Computed values

Calculations on FeCo2Ni in P4/mmm (ε_biax = +0.5% in the (100) plane) with DFT (PBE) yield a calculated band gap of 0.00 eV. Experiment gives NaS (R-3m) at ambient pressure a volume of 26.23 Å³/atom (diffraction). With DFT-LDA, we obtain for NaS in Pm-3m (under 6 GPa pressure) a V/N of 16.3 A^3/atom. Calculations on LaAlPAs in Pmm2 with DFT (PBEsol) yield a crystallographic density Dx of 4.036 g/cm3, an average distance from each atom to its closest neighbor of 2.607 Å, a lattice constant a of 4.153 Å, a b-axis lattice constant of 4.182 Å, a unit-cell edge length c of 19.32 Å and a mean distance d_avg of the 4 nearest atoms from the La site of 2.855 Å. With DFT (PBEsol), we obtain for In3GaO6 in R32 ((10-10) biaxial strain, ε∥ = +2.25%, ε⊥ = 0) an average distance from each atom to its closest neighbor of 2.079 Å, a shortest In–neighbor distance in the first coordination shell of 2.127 Å and a maximum distance from In to its first-shell neighbors of 2.346 Å. Calculations on Ru4Co in R-3m ((0001) biaxial strain, ε∥ = +2.4%, ε⊥ = 0) with DFT (PBE) yield a density of electronic states g(E) within roughly 0.2 eV on either side of the Fermi level of 1.365 states/eV per atom, a near-EF spin polarization of -9.13 %, a largest single-site spin moment (m_max) of 1.632 μB, an E_strain of 31.02 meV/atom and an average in-plane stress (tensile positive) of 14.48 GPa. Calculations on Zr3CN2 in C2/m (ordering with C2/m symmetry, 50% of pairs unlike) with DFT (PBEsol) yield a density of electronic states g(E) within roughly 0.4 eV on either side of the Fermi level of 0.272 states/eV per atom. With DFT (PBE), we obtain for TmPdCoGe2 in P4/nmm a lattice constant a of 3.944 Å and a unit-cell edge length c of 10.98 Å. With LAK, we obtain for CrNbO4 in Cmmm a magnetic moment of 0.50 μ_B/atom. Calculations on Ru3Ir2Co in P-3m1 (uniaxial strain ∥ [0001]: +1.5%, transverse dimensions constant) with r2SCAN meta-GGA yield a magnetic moment of 0.39 μ_B/atom. Calculations on Nb3PtSi4 in Pm with DFT (PBEsol) yield a calculated band gap of 0.00 eV. With MACE-MPA-0 (machine-learned potential), we obtain for Si2Bi3PO14 in P1 a B0 of 41 GPa. Calculations on Zn4HgTe5 in Imm2 with DFT (PBE) (remark: without LO-TO splitting) yield a maximum zone-center phonon frequency (no LO-TO splitting) of 177 cm-1. With SevenNet-l3i5 (machine-learned potential), we obtain for HfMo3N4 in P4/mmm an enthalpy of formation of -0.51 eV/atom. Calculations on MoIrCoNi in Pmmm with DFT (PBEsol) yield a lowest q = 0 optical phonon frequency ν_opt (minus sign if imaginary) of 47.94 cm-1. With DFT (PBE), we obtain for GaAl2PAs2 in I-4m2 (ε_biax = +1% in the (001) plane) a lowest q = 0 optical phonon frequency ν_opt (minus sign if imaginary) of 83.89 cm-1. With DFT (PBEsol), we obtain for GeSi2 in P3m1 a calculated band gap of 0.43 eV. With DFT (PBE), we obtain for CuAu-ordered InGaSb2 in P-4m2 (remark: doubtful) a shear modulus (VRH average) of 21.48 GPa, a Young's modulus (Voigt–Reuss–Hill average) of 54.69 GPa, a Hill-averaged Poisson ratio of 0.273, an estimated Vickers hardness (empirical correlation) of 3.243 GPa, a longitudinal wave velocity of the polycrystalline aggregate of 3.586 km/s and a transverse elastic wave velocity in the polycrystal of 2.003 km/s. Calculations on CsMn2P2 in I4/mmm (-2.25% biaxial strain in the (110) plane, other dimensions held) with DFT (PBE) yield a calculated band gap of 0.00 eV. With MACE-MPA-0 (machine-learned potential), we obtain for B2 NbRu in Pm-3m an enthalpy of formation of -0.16 eV/atom. Experiment gives Si0.5Ge0.5 (diamond-type random alloy, Fd-3m) a highest zone-centre phonon of 490 cm⁻¹ (film, 300 K, Raman scattering). With revPBE, we obtain for SiGe in Fm-3m (in the SiSn lattice) (remark: without LO-TO splitting) a maximum zone-center phonon frequency (no LO-TO splitting) of 49 cm-1. With PBE+U, we obtain for Ca3Mn2O7 in Cmc21 a magnetic moment of 0.50 μ_B/atom. Calculations on GeSi5 in P3m1 (ε_biax = +0.75% in the (0001) plane) with MS2 yield a calculated lowest direct bandgap of 1.962 eV. With DFT (PBE), we obtain for CdHgZnTe3 in P3m1 (remark: without LO-TO splitting) a maximum zone-center phonon frequency (no LO-TO splitting) of 203 cm-1. Calculations on TaPtNi2Si4 in Pm with DFT (PBEsol) yield a mean distance d_avg of the 16 nearest atoms from the Ta site of 3.010 Å.